Computed values

GGA-PBE run on dhcp aluminum, substitutional boron atom (B_Al) (site 1 of 2), +2% biaxial strain in the (0001) plane, 1/36 doping (remark: doubtful: it includes the strain energy of another functional's geometry) finished: substitution energy E_sub = 1.8 eV
MS2 run on Al4Ga, (001) surface slab, thickness ≈ 12 Å, indexed as {311} in the underlying cubic cell (remark: doubtful) finished: near-Fermi-level density of states (DOS, window half-width ≈ 0.2 eV) = 0.314 states/eV per atom
GGA-PBEsol run on Sn6CuAu5 (P-3m1) finished: atomic volume = 22 Å³ per atom
GGA-PBEsol run on VO2, (100) film, about 11 Å thick, with Se for the outermost O finished: magnetic moment = 0.3 Bohr magnetons per atom
PW91 run on MgHgS2 (R3m), (11-20) surface, 8.3 Å film finished: ionisation energy = 6.2 eV
PBE0@PBE run on InAlN2 (Pmc21), (010) surface, 17.4 Å film finished: calculated minimum direct band gap = 2.792 eV; vs measured: Al0.5In0.5N (alloy, wurtzite, P63mc): optical gap = 2.56 eV (film, sputtered on sapphire, degenerate n-type 10^20-10^21 cm-3, Burstein-Moss shifted)
GGA-PBEsol run on AuInTe2 (P3m1) (remark: doubtful) finished: near-Fermi-level density of states (DOS, window half-width ≈ 0.4 eV) = 0.247 states/eV per atom
SevenNet-l3i5 (machine-learned potential) run on Ga3Al2As5 (R3m), neutral Ga vacancy (site 2 of 3), 40-atom cell, from the pure elements finished: ΔEf = 2.1 eV
HSEsol run on B1 cerium arsenide finished: largest local magnetic moment (spin contribution) = 0.971 Bohr magnetons; vs measured: ordered moment = 0.8 μB (for Ce)
LDA run on AlGaIn3P2As3 (Cm) (remark: doubtful: it includes the strain energy of another functional's geometry) finished: E_form = -0.3 eV per atom
GGA-PBEsol run on InAl3N4 (P3m1), neutral N vacancy (site 1 of 8), 48-atom cell (remark: doubtful: the moment doesn't fit the electron count, so bands are partly filled on this k-mesh) finished: total spin magnetic moment of the cell = 0.520 Bohr magnetons, largest local magnetic moment (spin contribution) = 0.021 Bohr magnetons
GGA-PBE run on (100) MoNb surface (Cmmm), 9.7 Å thin film finished: vacuum work function = 3.8 eV
r²SCAN+rVV10 run on PtS2 (P-3m1), sheet, 1 layer finished: ionisation energy = 6.7 eV
r²SCAN+D3(BJ) run on Ga6P3Sb2As (P1), neutral phosphorus-on-gallium antisite (P_Ga) (site 2 of 3), relative to the pure elements, supercell of 48 atoms (remark: doubtful: it includes the strain energy of another functional's geometry) finished: ΔEf = 2.3 eV
GGA-PBEsol run on La2BiO2 (I4/mmm), Nd substituting for La, 1 in 10 (remark: doubtful: the run may have ended in a false, metastable or unconverged electronic or spin state) finished: near-Fermi-level density of states (DOS, window half-width ≈ 0.4 eV) = 0.536 states/eV per atom, spin polarization near the Fermi level = 68.15 %
GGA-PBE run on (110) ZrHfN2 surface (P4/mmm), 6.8 Å thin film finished: vacuum work function = 2.3 eV